a learned potential, on a structure that the potential relaxed and DFT didn't gives GaAlB<sub>2</sub>S<sub>6</sub> [#1] a mean atomic volume of the structure optimised with a machine-learned potential and not with DFT of 16.80 Å3/atom, a MLFF formation energy E<sub>form</sub> of the MLFF-optimised structure without DFT re-optimisation of -0.753 eV atom⁻¹ and a machine-learned force field energy above the hull of competing phases (MLFF-optimised geometry, not optimised by DFT) of 53 meV per atom.
a learned potential, on a structure that the potential relaxed and DFT didn't predicts that VCo<sub>5</sub>Pt<sub>2</sub> [#38] has a mean atomic volume of the structure optimised with a machine-learned potential and not with DFT of 12.10 Å3/atom, a MLFF formation energy E<sub>form</sub> of the MLFF-optimised structure without DFT re-optimisation of -0.208 eV atom⁻¹ and a machine-learned force field energy above the hull of competing phases (MLFF-optimised geometry, not optimised by DFT) of 17 meV per atom.
a learned potential, on a structure that the potential relaxed and DFT didn't predicts that Sr<sub>2</sub>SiSe<sub>4</sub> [#40] has a mean atomic volume of the structure optimised with a machine-learned potential and not with DFT of 27.83 Å3/atom, a MLFF formation energy E<sub>form</sub> of the MLFF-optimised structure without DFT re-optimisation of -1.620 eV atom⁻¹ and a machine-learned force field energy above the hull of competing phases (MLFF-optimised geometry, not optimised by DFT) of 6 meV per atom.
a learned potential, on a structure that the potential relaxed and DFT didn't gives MgFe2AsN [Cmcm] a mean atomic volume of the structure optimised with a machine-learned potential and not with DFT of 12.48 Å3/atom, a MLFF formation energy E<sub>form</sub> of the MLFF-optimised structure without DFT re-optimisation of -0.267 eV atom⁻¹ and a machine-learned force field energy above the hull of competing phases (MLFF-optimised geometry, not optimised by DFT) of 135 meV per atom.
a learned potential, on a structure that the potential relaxed and DFT didn't predicts that OsOClF<sub>2</sub> [#136] has a mean atomic volume of the structure optimised with a machine-learned potential and not with DFT of 16.69 Å3/atom, a MLFF formation energy E<sub>form</sub> of the MLFF-optimised structure without DFT re-optimisation of -1.128 eV atom⁻¹ and a machine-learned force field energy above the hull of competing phases (MLFF-optimised geometry, not optimised by DFT) of 90 meV per atom.
a learned potential, on a structure that the potential relaxed and DFT didn't predicts that FeWO<sub>3</sub> [#63] has a mean atomic volume of the structure optimised with a machine-learned potential and not with DFT of 9.92 Å3/atom, a MLFF formation energy E<sub>form</sub> of the MLFF-optimised structure without DFT re-optimisation of -1.464 eV atom⁻¹ and a machine-learned force field energy above the hull of competing phases (MLFF-optimised geometry, not optimised by DFT) of 390 meV per atom.
a learned potential, on a structure that the potential relaxed and DFT didn't gives GdAg<sub>4</sub>Cd<sub>5</sub> [#12] a mean atomic volume of the structure optimised with a machine-learned potential and not with DFT of 19.78 Å3/atom, a MLFF formation energy E<sub>form</sub> of the MLFF-optimised structure without DFT re-optimisation of -0.089 eV atom⁻¹ and a machine-learned force field energy above the hull of competing phases (MLFF-optimised geometry, not optimised by DFT) of 73 meV per atom.
a learned potential, on a structure that the potential relaxed and DFT didn't gives LuAuSe<sub>2</sub> [#166] a mean atomic volume of the structure optimised with a machine-learned potential and not with DFT of 28.10 Å3/atom, a MLFF formation energy E<sub>form</sub> of the MLFF-optimised structure without DFT re-optimisation of -1.210 eV atom⁻¹ and a machine-learned force field energy above the hull of competing phases (MLFF-optimised geometry, not optimised by DFT) of 127 meV per atom.
a learned potential, on a structure that the potential relaxed and DFT didn't predicts that Li7NbSi2O10 [P-1] has a mean atomic volume of the structure optimised with a machine-learned potential and not with DFT of 9.78 Å3/atom, a MLFF formation energy E<sub>form</sub> of the MLFF-optimised structure without DFT re-optimisation of -2.696 eV atom⁻¹ and a machine-learned force field energy above the hull of competing phases (MLFF-optimised geometry, not optimised by DFT) of 98 meV per atom.
a learned potential, on a structure that the potential relaxed and DFT didn't predicts that BiCoO<sub>3</sub> [#70] has a mean atomic volume of the structure optimised with a machine-learned potential and not with DFT of 12.81 Å3/atom, a MLFF formation energy E<sub>form</sub> of the MLFF-optimised structure without DFT re-optimisation of -1.121 eV atom⁻¹ and a machine-learned force field energy above the hull of competing phases (MLFF-optimised geometry, not optimised by DFT) of 136 meV per atom.
a learned potential, on a structure that the potential relaxed and DFT didn't gives La<sub>2</sub>Si<sub>3</sub>N<sub>6</sub> [#155] a mean atomic volume of the structure optimised with a machine-learned potential and not with DFT of 13.15 Å3/atom, a MLFF formation energy E<sub>form</sub> of the MLFF-optimised structure without DFT re-optimisation of -1.117 eV atom⁻¹ and a machine-learned force field energy above the hull of competing phases (MLFF-optimised geometry, not optimised by DFT) of 363 meV per atom.
a learned potential, on a structure that the potential relaxed and DFT didn't predicts that Li4PdO3 [Pmmm] has a mean atomic volume of the structure optimised with a machine-learned potential and not with DFT of 9.20 Å3/atom, a MLFF formation energy E<sub>form</sub> of the MLFF-optimised structure without DFT re-optimisation of -1.694 eV atom⁻¹ and a machine-learned force field energy above the hull of competing phases (MLFF-optimised geometry, not optimised by DFT) of 67 meV per atom.
a learned potential, on a structure that the potential relaxed and DFT didn't gives Ba<sub>2</sub>Ga<sub>3</sub>Ge<sub>9</sub> [#230] a mean atomic volume of the structure optimised with a machine-learned potential and not with DFT of 24.83 Å3/atom, a MLFF formation energy E<sub>form</sub> of the MLFF-optimised structure without DFT re-optimisation of -0.178 eV atom⁻¹ and a machine-learned force field energy above the hull of competing phases (MLFF-optimised geometry, not optimised by DFT) of 130 meV per atom.
a learned potential, on a structure that the potential relaxed and DFT didn't predicts that MgFeCo<sub>2</sub> [#225] has a mean atomic volume of the structure optimised with a machine-learned potential and not with DFT of 12.21 Å3/atom, a MLFF formation energy E<sub>form</sub> of the MLFF-optimised structure without DFT re-optimisation of 0.059 eV atom⁻¹ and a machine-learned force field energy above the hull of competing phases (MLFF-optimised geometry, not optimised by DFT) of 118 meV per atom.
a learned potential, on a structure that the potential relaxed and DFT didn't gives Ti2Co4TlIn [R-3m] a mean atomic volume of the structure optimised with a machine-learned potential and not with DFT of 13.99 Å3/atom, a MLFF formation energy E<sub>form</sub> of the MLFF-optimised structure without DFT re-optimisation of -0.170 eV atom⁻¹ and a machine-learned force field energy above the hull of competing phases (MLFF-optimised geometry, not optimised by DFT) of 65 meV per atom.
a learned potential, on a structure that the potential relaxed and DFT didn't gives CaSi<sub>2</sub> [#63] a mean atomic volume of the structure optimised with a machine-learned potential and not with DFT of 21.23 Å3/atom, a MLFF formation energy E<sub>form</sub> of the MLFF-optimised structure without DFT re-optimisation of -0.127 eV atom⁻¹ and a machine-learned force field energy above the hull of competing phases (MLFF-optimised geometry, not optimised by DFT) of 257 meV per atom. In the lab, CaSi2 (C12, R-3m) shows a formation enthalpy of -151 kJ/mol (298 K). In the lab, CaSi2 (P-3m1) shows a volume of 22.25 Å³/atom (diffraction).
a learned potential, on a structure that the potential relaxed and DFT didn't predicts that AgTmF4 [Cmcm] has a mean atomic volume of the structure optimised with a machine-learned potential and not with DFT of 12.77 Å3/atom, a MLFF formation energy E<sub>form</sub> of the MLFF-optimised structure without DFT re-optimisation of -3.282 eV atom⁻¹ and a machine-learned force field energy above the hull of competing phases (MLFF-optimised geometry, not optimised by DFT) of -5 meV per atom.
a learned potential, on a structure that the potential relaxed and DFT didn't gives BeNi<sub>3</sub>S<sub>4</sub> [#25] a mean atomic volume of the structure optimised with a machine-learned potential and not with DFT of 15.41 Å3/atom, a MLFF formation energy E<sub>form</sub> of the MLFF-optimised structure without DFT re-optimisation of -0.609 eV atom⁻¹ and a machine-learned force field energy above the hull of competing phases (MLFF-optimised geometry, not optimised by DFT) of 71 meV per atom.
a learned potential, on a structure that the potential relaxed and DFT didn't gives Sc<sub>7</sub>Tl<sub>3</sub> [#139] a mean atomic volume of the structure optimised with a machine-learned potential and not with DFT of 23.44 Å3/atom, a MLFF formation energy E<sub>form</sub> of the MLFF-optimised structure without DFT re-optimisation of -0.289 eV atom⁻¹ and a machine-learned force field energy above the hull of competing phases (MLFF-optimised geometry, not optimised by DFT) of 51 meV per atom.
a learned potential, on a structure that the potential relaxed and DFT didn't gives Sc<sub>2</sub>Tl [#129] a mean atomic volume of the structure optimised with a machine-learned potential and not with DFT of 23.61 Å3/atom, a MLFF formation energy E<sub>form</sub> of the MLFF-optimised structure without DFT re-optimisation of -0.307 eV atom⁻¹ and a machine-learned force field energy above the hull of competing phases (MLFF-optimised geometry, not optimised by DFT) of 72 meV per atom.
a learned potential, on a structure that the potential relaxed and DFT didn't gives Cu<sub>2</sub>TeS<sub>3</sub> [#8] a mean atomic volume of the structure optimised with a machine-learned potential and not with DFT of 19.40 Å3/atom, a MLFF formation energy E<sub>form</sub> of the MLFF-optimised structure without DFT re-optimisation of -0.157 eV atom⁻¹ and a machine-learned force field energy above the hull of competing phases (MLFF-optimised geometry, not optimised by DFT) of 13 meV per atom.
a learned potential, on a structure that the potential relaxed and DFT didn't gives CoCrPO<sub>5</sub> [#62] a mean atomic volume of the structure optimised with a machine-learned potential and not with DFT of 10.55 Å3/atom, a MLFF formation energy E<sub>form</sub> of the MLFF-optimised structure without DFT re-optimisation of -2.230 eV atom⁻¹ and a machine-learned force field energy above the hull of competing phases (MLFF-optimised geometry, not optimised by DFT) of 1 meV per atom.
a learned potential, on a structure that the potential relaxed and DFT didn't gives HfCo<sub>3</sub> [#221] a mean atomic volume of the structure optimised with a machine-learned potential and not with DFT of 12.86 Å3/atom, a MLFF formation energy E<sub>form</sub> of the MLFF-optimised structure without DFT re-optimisation of -0.187 eV atom⁻¹ and a machine-learned force field energy above the hull of competing phases (MLFF-optimised geometry, not optimised by DFT) of 92 meV per atom.
a learned potential, on a structure that the potential relaxed and DFT didn't gives Li13Sm4Cu4Cd3 [Cmmm] a mean atomic volume of the structure optimised with a machine-learned potential and not with DFT of 20.04 Å3/atom, a MLFF formation energy E<sub>form</sub> of the MLFF-optimised structure without DFT re-optimisation of -0.071 eV atom⁻¹ and a machine-learned force field energy above the hull of competing phases (MLFF-optimised geometry, not optimised by DFT) of 65 meV per atom.
a learned potential, on a structure that the potential relaxed and DFT didn't predicts that Mg<sub>3</sub>BN<sub>3</sub> [#176] has a mean atomic volume of the structure optimised with a machine-learned potential and not with DFT of 13.04 Å3/atom, a MLFF formation energy E<sub>form</sub> of the MLFF-optimised structure without DFT re-optimisation of -0.873 eV atom⁻¹ and a machine-learned force field energy above the hull of competing phases (MLFF-optimised geometry, not optimised by DFT) of 152 meV per atom. In the lab, Mg3BN3 (P63/mmc) shows a volume of 12.46 Å³/atom (diffraction).
a learned potential, on a structure that the potential relaxed and DFT didn't gives LiBe<sub>3</sub>NbN<sub>4</sub> [#160] a mean atomic volume of the structure optimised with a machine-learned potential and not with DFT of 9.64 Å3/atom, a MLFF formation energy E<sub>form</sub> of the MLFF-optimised structure without DFT re-optimisation of -0.876 eV atom⁻¹ and a machine-learned force field energy above the hull of competing phases (MLFF-optimised geometry, not optimised by DFT) of 251 meV per atom.
a learned potential, on a structure that the potential relaxed and DFT didn't gives Li2Be7H16 [P1] a mean atomic volume of the structure optimised with a machine-learned potential and not with DFT of 8.06 Å3/atom, a MLFF formation energy E<sub>form</sub> of the MLFF-optimised structure without DFT re-optimisation of -0.158 eV atom⁻¹ and a machine-learned force field energy above the hull of competing phases (MLFF-optimised geometry, not optimised by DFT) of 23 meV per atom.
a learned potential, on a structure that the potential relaxed and DFT didn't gives LiRh<sub>2</sub>Pb [#225] a mean atomic volume of the structure optimised with a machine-learned potential and not with DFT of 15.06 Å3/atom, a MLFF formation energy E<sub>form</sub> of the MLFF-optimised structure without DFT re-optimisation of -0.268 eV atom⁻¹ and a machine-learned force field energy above the hull of competing phases (MLFF-optimised geometry, not optimised by DFT) of -59 meV per atom.
a learned potential, on a structure that the potential relaxed and DFT didn't predicts that PbGeO<sub>3</sub> [#148] has a mean atomic volume of the structure optimised with a machine-learned potential and not with DFT of 15.03 Å3/atom, a MLFF formation energy E<sub>form</sub> of the MLFF-optimised structure without DFT re-optimisation of -1.688 eV atom⁻¹ and a machine-learned force field energy above the hull of competing phases (MLFF-optimised geometry, not optimised by DFT) of -17 meV per atom. As measured, PbGeO3 (P2/c) has a volume of 15.95 Å³/atom (diffraction).
a learned potential, on a structure that the potential relaxed and DFT didn't predicts that CsNiH<sub>2</sub>PO<sub>5</sub> [#4] has a mean atomic volume of the structure optimised with a machine-learned potential and not with DFT of 14.18 Å3/atom, a MLFF formation energy E<sub>form</sub> of the MLFF-optimised structure without DFT re-optimisation of -1.844 eV atom⁻¹ and a machine-learned force field energy above the hull of competing phases (MLFF-optimised geometry, not optimised by DFT) of 70 meV per atom.
a learned potential, on a structure that the potential relaxed and DFT didn't gives Lu<sub>2</sub>HgF<sub>8</sub> [#2] a mean atomic volume of the structure optimised with a machine-learned potential and not with DFT of 12.04 Å3/atom, a MLFF formation energy E<sub>form</sub> of the MLFF-optimised structure without DFT re-optimisation of -3.572 eV atom⁻¹ and a machine-learned force field energy above the hull of competing phases (MLFF-optimised geometry, not optimised by DFT) of 61 meV per atom.
a learned potential, on a structure that the potential relaxed and DFT didn't predicts that TiMo<sub>2</sub>C<sub>2</sub> [#62] has a mean atomic volume of the structure optimised with a machine-learned potential and not with DFT of 11.42 Å3/atom, a MLFF formation energy E<sub>form</sub> of the MLFF-optimised structure without DFT re-optimisation of -0.449 eV atom⁻¹ and a machine-learned force field energy above the hull of competing phases (MLFF-optimised geometry, not optimised by DFT) of 26 meV per atom.